DFT results

DFT (r2SCAN) gives TlCuHfS3 [Pnma] a κ_L along the highest-κ direction at room temperature (r2SCAN, BTE) of 1.78 W m-1 K-1.

a learned potential, on a structure that the potential relaxed and DFT didn't gives tetragonal Cu5Ge3 [I4/mcm] a volume after relaxation with a machine-learning interatomic potential instead of DFT of 13.92 A^3/atom, an E_f (MLIP energy and geometry, not DFT-relaxed) of 0.160 eV/atom and a MLIP energy above competing phases (MLIP-relaxed structure, no DFT relaxation) of 194 meV per atom.

r2SCAN, for the best-conducting or the mean polarisation gives rhombohedral Na2Zn9Al8 [R-3m] a lowest plasmon energy (best-conducting or mean polarization) of 13.17 eV.

hybrid DFT (HSE06) gives rhombohedral CdAlAsTe [R3m] a formation energy from the elements of -0.48 eV/atom.

DFT (r2SCAN) gives ThBeSbN [P4/nmm] a crystal density of 7.91 g/cm3 and an E_coh per atom of 5.35 eV/atom.

DFT (r2SCAN) predicts that HfTe5 [Cmcm] has an atomic volume of 35.4 A^3/atom. Experiment gives it a volume of 32.95 Å³/atom (diffraction).

DFT (r2SCAN) gives a (210) slab of γ-TeO2 a surface energy of 0.40 J m-2.

DFT (r2SCAN) gives NaNb3O6F3 [C2] a magnetic moment per atom of 0.00 μB per atom.

hybrid DFT (HSE06) gives orthorhombic HfZr2O6 [Imma] a computed electronic band gap of 5.58 eV.

DFT (r2SCAN) predicts that a (11-21) slab of trigonal Al2TeO6 [P-31m] has a surface energy of 1.85 J m-2.

r2SCAN+rVV10 predicts that orthorhombic RhH3 [Cmcm] has a computed electronic band gap of 0.00 eV.

Boltzmann equation in PET-MAD, on a structure that the potential relaxed and DFT didn't predicts that tetragonal TlMg4V3O12 [I-42d] (temperature: 300) has an off-diagonal share of the lattice thermal conductivity at room temperature in an MLIP-based BTE calculation of 37.09 %, a relative contribution of four-phonon processes to the scattering of heat-carrying modes at room temperature, from the Boltzmann transport equation with a machine-learned potential of 3.9 %, a phonon mean free path at 50% cumulative lattice thermal conductivity at room temperature (BTE, machine-learning potential) of 26.6 nm, a 300 K lattice thermal conductivity (LTC) along a from the Peierls–Boltzmann equation using a machine-learned potential of 2.11 W m-1 K-1, a κ_ph,b (300 K, MLIP + BTE) of 2.11 W m-1 K-1 and a c-axis lattice thermal conductivity at room temperature from the Boltzmann transport equation with a machine-learned potential of 1.57 W m-1 K-1.

hybrid DFT (HSE06) predicts that rhombohedral In4SeS3 [R3m] has a computed electronic band gap of 1.53 eV.

HSE06+D3 predicts that rhombohedral K2Li2BaBi2 [R-3m] has a formation energy from the elements of -0.73 eV/atom.

DFT (r2SCAN) gives a (1-22) slab of triclinic Ta6O [P-1] a surface energy of 2.50 J m-2.

r2SCANh, of the electrons alone, at long wavelengths predicts that orthorhombic LiHfO(AsO4) [Pnma] has an optical anisotropy Δn of 0.113 and a refractive index n of 1.795.